With DFT-LDA, we obtain for Ru₃Ir₂Co in C2/m ((100) plane strained biaxially by +0.5%) a net magnetic moment μ of 0.0 μB per atom.

Calculations on C in Fd-3m (+1% biaxial strain in the (001) plane) with DFT (PBE) yield a mean atomic volume of 6 Å³/atom. Experimentally, unstrained C (Fd-3m) has a volume of 5.67 Å³/atom (313 K, diffraction).

Calculations on ordered In₀.₅Ga₀.₅As₀.₇₅Sb₀.₂₅ in R3m (+1.5% axial strain along [0001] at fixed cross-section) with DFT (PBEsol) yield an average distance from each atom to its closest neighbor of 2.561 Å, a shortest bond length from As to its first coordination sphere of 2.483 Å and a longest As bond length in the first coordination shell of 2.638 Å.

With DFT (PBEsol), we obtain for Sn2SiGeSe8 in P-1 (at 4 GPa) a density of states N(E) averaged over approximately EF ± 0.4 eV of 0.285 states/eV per atom.

Calculations on SiIn in Fm3̄m with DFT (PBE) yield an enthalpy of formation of 0.4 eV per atom.

With DFT (PBEsol), we obtain for CoCu₃Al₃ in R3m a density of states N(E) averaged over approximately EF ± 0.2 eV of 0.496 states/eV per atom, a degree of spin polarisation around EF of -11.46 % and a maximum local spin moment of 0.551 Bohr magnetons.

Calculations on ordered In₀.₅Ga₀.₅Se in P4/mmm with PBEsol+D3(BJ) yield a C33 of 123.0 GPa, a C44 of 16.76 GPa, a polycrystalline Poisson's ratio ν (Hill average) of 0.346, a longitudinal wave velocity of the polycrystalline aggregate of 3.942 km s⁻¹, a S-wave velocity of the polycrystalline material of 1.914 km s⁻¹ and an elastic Debye temperature θD of 230.1 K.

With DFT (r2SCAN), we obtain for ZrCo₂ in Fd3̄m ((001) plane strained biaxially by +1%) a mean atomic volume of 13 Å³/atom. Experiment gives unstrained ZrCo2 (Fd-3m) a volume of 13.89 Å³/atom (diffraction).

With DFT (r2SCAN), we obtain for NaHSeO₄ in P2₁/c a unit-cell parameter a of 5.257 Å, a unit cell dimension b of 7.904 Å, a cell parameter along the c axis of 9.281 Å, a ρ of 3.094 g cm⁻³, an average distance from each atom to its closest neighbor of 1.555 Å and a conventional unit-cell parameter β of 111.7 degrees. Experimentally, it has a = 5.295, b = 7.873 Å (diffraction structure determination, on the paper's own axes).

Calculations on FeCo₂NiB₄ in Pm (at 8 gigapascals) with PET-OMat-S (machine-learned potential) yield a mean atomic volume of 8 Å³/atom.

Calculations on KOs₂S₆ in Fd3̄m (at 8 gigapascals) with DFT (PBEsol) yield a density of states N(E) averaged over approximately EF ± 0.4 eV of 0.775 states/eV per atom.

Calculations on Ruddlesden-Popper Sr₂MnO₄ (+2% axial strain along [110] at fixed cross-section) with PET-OMat-S (machine-learned potential) yield a strain energy of 3.150 meV/atom and a tension-positive uniaxial stress of 3.606 GPa.

Calculations on CaBe2Ge2-type PrNi₂As₂ with DFT (PBE) yield an enthalpy of formation of -0.8 eV per atom.

With DFT (r2SCAN), we obtain for PTaF8 in Cmmm (on the lattice of AsTaF8) a computed Eg of 2.6 eV.

Calculations on ilmenite-type MnGeO₃ ((0001) plane strained biaxially by +1.6%) with DFT (PBE) yield a net magnetic moment μ of 0.0 μB per atom.

With PET-OMAD-S (machine-learned potential), we obtain for a sheet of GeI2 (remark: without LO-TO splitting) an ω_max(Γ) of 180 cm-1.

Calculations on ScTiN2 in Pmmn (+1% uniaxial strain along [010]) with PET-MAD-S 1.6 (machine-learned potential) yield a strain energy of 1.328 meV/atom and a tension-positive uniaxial stress of 4.221 GPa.

Calculations on Y₂Al₃BN₆ in Cm with SevenNet-0 (machine-learned potential) yield an enthalpy of formation of -1.1 eV per atom.

With DFT (PBE), we obtain for ordered Si₀.₅Sn₀.₅ in P6₃mc a ρ of 4.368 g cm⁻³, an average distance from each atom to its closest neighbor of 2.623 Å, a unit-cell parameter a of 4.276 Å, a cell parameter along the c axis of 7.048 Å and a minimum nearest-neighbour distance for Sn of 2.623 Å.

Calculations on SmZnSi in P4/nmm ([100] axis strained uniaxially by -3%) with DFT (PBE) yield a net magnetic moment μ of 2.0 μB per atom.

With DFT (PBE), we obtain for ordered TiSi₀.₈₇₅Ge₀.₁₂₅ in P2/m ([100] axis strained uniaxially by +2.4%) (remark: doubtful) a strain energy of 0.416 meV/atom.

With DFT (PBEsol), we obtain for ordered Sn₀.₅Si₀.₅C in P6₃mc (shear strain of +3% between the [11̄00] and [0001] directions) a hole effective mass (harmonic mean over directions) of 0.481 mₑ, a strain energy of 3.334 meV/atom and a τ of 2.707 GPa.

Calculations on ordered Ba₀.₅Sr₀.₅Sn₀.₇₅Si₁.₂₅ in Cm ((001) plane strained biaxially by -2%) with MACE-MPA-0 (machine-learned potential) yield a mean atomic volume of 27 Å³/atom.

With PET-MAD-S 1.6 (machine-learned potential), we obtain for CaZn₂Sb₂ in P3̄m1 an enthalpy of formation of -0.6 eV per atom.